{"formula": "F8 I1 O2 Sb1", "sg": "P2_1/c, No. 14", "case": "at 6 GPa", "xc": "r²SCAN+D3(BJ)", "remark": "without LO-TO splitting", "top zone-centre optical mode [cm^-1]": 870}
{"formula": "Mo2 Nb1 Ta1", "sg": "Pmmm, No. 47", "case": "-3% (010) biaxial strain, out-of-plane dimension fixed", "xc": "MACE-MPA-0 (machine-learned potential)", "remark": "without LO-TO splitting", "top zone-centre optical mode [cm^-1]": 276}
{"formula": "As1 Mn4 P1 Sb2", "sg": "P-3m1, No. 164", "xc": "SevenNet-0 (machine-learned potential)", "remark": "without LO-TO splitting", "top zone-centre optical mode [cm^-1]": 309}
{"formula": "As2 In5 P3", "sg": "C2, No. 5", "xc": "DFT-PBEsol", "remark": "without LO-TO splitting", "top zone-centre optical mode [cm^-1]": 326}
{"formula": "PbMgSn2S4", "sg": "Cmmm", "xc": "DFT-PBEsol", "remark": "without LO-TO splitting", "top zone-centre optical mode [cm^-1]": 241}
{"formula": "Au1 Ba4 Bi2 Cu1", "sg": "P4/mmm, No. 123", "xc": "BEEF-vdW", "remark": "without LO-TO splitting", "top zone-centre optical mode [cm^-1]": 101}
{"formula": "Lu2Ge2O5", "sg": "P-3m1", "xc": "rev-vdW-DF2", "remark": "without LO-TO splitting", "top zone-centre optical mode [cm^-1]": 487}
{"formula": "RhNi2Cu5", "sg": "C2/m", "xc": "MACE-MPA-0 (machine-learned potential)", "remark": "without LO-TO splitting", "top zone-centre optical mode [cm^-1]": 240}
{"formula": "MoP", "sg": "P63/mmc", "case": "-1% biaxial strain in the (0001) plane", "xc": "DFT-PBEsol", "remark": "without LO-TO splitting", "top zone-centre optical mode [cm^-1]": 467, "measured": "unstrained MoP (P-6m2): highest zone-centre phonon = 409 cm⁻¹ (single crystal, Raman at room temperature)"}
{"formula": "Fe1 Ir1 Mn4 Ta2", "sg": "Pm, No. 6", "xc": "MACE-MPA-0 (machine-learned potential)", "remark": "not the ground state; without LO-TO splitting", "top zone-centre optical mode [cm^-1]": 251}
{"formula": "Al2 Cu1 In1 O4", "sg": "P-6m2, No. 187", "case": "uniaxial strain ε = -1.5% along [11-20]", "xc": "PET-MAD-S 1.6 (machine-learned potential)", "remark": "without LO-TO splitting", "top zone-centre optical mode [cm^-1]": 779}
{"formula": "ScNi4Cu", "sg": "F-43m", "xc": "SevenNet-l3i5 (machine-learned potential)", "remark": "without LO-TO splitting", "top zone-centre optical mode [cm^-1]": 389}
{"formula": "Cu2 Ge4 V1 Zr1", "sg": "P4mm, No. 99", "xc": "PET-OMat-S (machine-learned potential)", "remark": "without LO-TO splitting", "top zone-centre optical mode [cm^-1]": 253}
{"formula": "Al1 Mg1 Sb1 Te4", "sg": "I-4, No. 82", "xc": "PET-OMAD-S (machine-learned potential)", "remark": "without LO-TO splitting", "top zone-centre optical mode [cm^-1]": 307}
{"formula": "B2 Mg1 Ni2", "sg": "I4/mmm, No. 139", "xc": "HSE12s", "remark": "without LO-TO splitting", "top zone-centre optical mode [cm^-1]": 730}
{"formula": "Fe2 Ga2 Zr1", "sg": "I4/mmm, No. 139", "xc": "PET-OMat-S (machine-learned potential)", "remark": "without LO-TO splitting", "top zone-centre optical mode [cm^-1]": 272}
{"formula": "Ba1 Ca1 O6 Ti2", "sg": "Pmm2, No. 25", "xc": "DFT-HSE06", "remark": "without LO-TO splitting", "top zone-centre optical mode [cm^-1]": 822}
{"formula": "YNi4GaAl2", "sg": "R-3m", "xc": "MACE-MPA-0 (machine-learned potential)", "remark": "without LO-TO splitting", "top zone-centre optical mode [cm^-1]": 303}
{"formula": "Ca2 Ge1 O6 Sn1", "sg": "I4/m, No. 87", "xc": "MACE-MPA-0 (machine-learned potential)", "remark": "without LO-TO splitting", "top zone-centre optical mode [cm^-1]": 741}
{"formula": "Hf1 N1 Ti1", "sg": "P4/nmm, No. 129", "xc": "DFT-PBEsol", "remark": "without LO-TO splitting", "top zone-centre optical mode [cm^-1]": 525}
{"formula": "Hf2 Mn3 Ru1", "sg": "R-3m, No. 166", "xc": "PET-OMat-S (machine-learned potential)", "remark": "without LO-TO splitting", "top zone-centre optical mode [cm^-1]": 317}
{"formula": "C6 Hf4 Nb3", "sg": "R-3m, No. 166", "xc": "PET-OMAD-S (machine-learned potential)", "remark": "without LO-TO splitting", "top zone-centre optical mode [cm^-1]": 701}
{"formula": "Cl6 Ra1 Si1", "sg": "R-3, No. 148", "xc": "DFT-PBEsol", "remark": "without LO-TO splitting", "top zone-centre optical mode [cm^-1]": 393}
{"formula": "Ba1 Ca1 H1 N1", "sg": "P6_3mc, No. 186", "xc": "DFT-PBEsol", "remark": "without LO-TO splitting", "top zone-centre optical mode [cm^-1]": 1031}
{"formula": "Bi1 Ir1 Te1", "sg": "Pmn2_1, No. 31", "xc": "DFT-PBEsol", "remark": "without LO-TO splitting", "top zone-centre optical mode [cm^-1]": 201}
{"formula": "Au2 In1 Sm2", "sg": "Cmmm, No. 65", "xc": "MACE-MPA-0 (machine-learned potential)", "remark": "without LO-TO splitting", "top zone-centre optical mode [cm^-1]": 132}
{"formula": "FeSn8", "sg": "P-62m", "xc": "PET-OMat-S (machine-learned potential)", "remark": "without LO-TO splitting", "top zone-centre optical mode [cm^-1]": 184}
{"formula": "N3 Zr4", "sg": "R3m, No. 160", "xc": "MACE-MPA-0 (machine-learned potential)", "remark": "without LO-TO splitting", "top zone-centre optical mode [cm^-1]": 519}
{"formula": "Hg6 S4 Se1 Te1", "sg": "Cm, No. 8", "xc": "Stillinger-Weber (force field)", "remark": "without LO-TO splitting", "top zone-centre optical mode [cm^-1]": 341}
{"formula": "Br1 Cl1 Sn1", "sg": "Cmmm, No. 65", "xc": "DFT-r2SCAN", "remark": "without LO-TO splitting", "top zone-centre optical mode [cm^-1]": 210}
{"formula": "S1 Se1 Sn1", "sg": "P6_3mc, No. 186", "case": "+2% (0001) biaxial strain", "xc": "rev-vdW-DF2", "remark": "without LO-TO splitting", "top zone-centre optical mode [cm^-1]": 296}
{"formula": "Ir7 Sn1", "sg": "Fm-3m, No. 225", "xc": "DFT-PBEsol", "remark": "without LO-TO splitting", "top zone-centre optical mode [cm^-1]": 224}